Simulation summary

| crystal | symmetry | case | experiment | functional | remark | result |
|---|---|---|---|---|---|---|
| Ag3NiF6(11-3) surface | P21/c | - | - | r2SCAN meta-GGA | - | surface energy 0.47 J/m2 |
| Ce2AlVO6 | P21/c | U: 5, valence: 3 | - | r²SCAN+U, with Ce³⁺ and U = 5 eV | - | position of the highest filled 4f level by r2SCAN+U -2.0 eV; position of the lowest empty 4f level by r2SCAN+U 3.8 eV |
| Hf2Ti3Ge4 | P21/c | - | - | r2SCAN meta-GGA | - | bulk modulus 145 GPa |
| BaSrMo2O6(110) surface | Fm-3m | - | - | r2SCAN meta-GGA | - | work function 3.67 eV |
| ScVO3 | Ibca | - | - | r²SCAN+U+rVV10 | - | calculated least direct gap 1.05 eV |
| ScTi2Al5 | I4/mmm | - | - | r2SCAN meta-GGA | - | bulk modulus 105 GPa |
| Sr2In7(0001) surface | P-3m1 | - | - | r2SCAN meta-GGA | - | surface energy 0.62 J/m2 |
| NiVO4 | C2/m | - | - | r2SCAN meta-GGA | the magnetic order is undecided | largest atomic moment 0.90 μB; magnetisation 0.18 T; lead of parallel spins over the best other order 1 meV per magnetic atom |
| ZrP2O6F2 | P-3m1 | (0001) surface | - | r²SCAN+rVV10 | - | surface energy 0.15 J/m2 |
| SiSeS | C2/m | - | SiSeS (phase not stated): density 2.63 g/cm³ (orthorhombic, shock-synthesised) | r²SCAN+rVV10 | - | density 2.93 g/cm³; energy above competing phases 15 meV/atom; cohesive energy 4.15 eV/atom |
| scheelite calcium tungstate | - | - | shear modulus 37.41 GPa (tetragonal, 293 K, Hill average of measured adiabatic single-crystal elastic constants), Young's modulus 96 GPa | r2SCAN meta-GGA | - | shear modulus 38 GPa; Young's modulus 100 GPa |
| ZrNiIr | Imma | - | - | r2SCAN meta-GGA | - | magnetic moment 0.00 μB/atom |
| Mn5Al | P4/mmm | - | - | r2SCAN meta-GGA | - | largest atomic moment 3.74 μB; magnetisation 0.00 T; size of the spin polarisation at Fermi level 0.00 %; lead of parallel spins over the best other order -167 meV per magnetic atom |
| ε-titanium monoxide | - | - | TiO (Fm-3m): volume 9.89 Å³/atom (diffraction) | r2SCAN meta-GGA | - | volume 10.3 Å³/atom |
| Cs2Te2 | P63/mmc | - | - | r2SCAN meta-GGA | - | bulk modulus 9 GPa |
| La2Zr2O7 | Fd-3m | - | density 6.05 g/cm³ | r2SCAN meta-GGA | - | density 6.01 g/cm³; energy above competing phases -57 meV/atom; cohesive energy 7.36 eV/atom |
| Ti6Al2N | I4/mmm | - | - | r2SCAN meta-GGA | - | shear modulus 51 GPa; Young's modulus 138 GPa |
| BeAl2SiN4 | I-42m | - | - | r²SCAN+rVV10 | - | magnetic moment 0.00 μB/atom |
| Ca5V3O12(011) surface | Pnma | - | - | r2SCAN meta-GGA | - | work function 3.60 eV |
| osmium monoboride (OsB) | P-6m2 | - | - | r2SCAN meta-GGA | - | shear modulus 233 GPa; Young's modulus 579 GPa |
| CaCu2Sn2 | C2/m | - | - | r2SCAN meta-GGA | - | volume 21.1 Å³/atom |
| VCr3 | Fm-3m | - | - | OFR2 | - | density 7.41 g/cm³; states at Fermi level 0.54 per eV per atom |
| HfVGe | I4/mmm | - | - | r2SCAN meta-GGA | - | volume 16.6 Å³/atom |
| Sr2CuSi | R3m | - | - | r2SCAN meta-GGA | - | magnetic moment 0.00 μB/atom |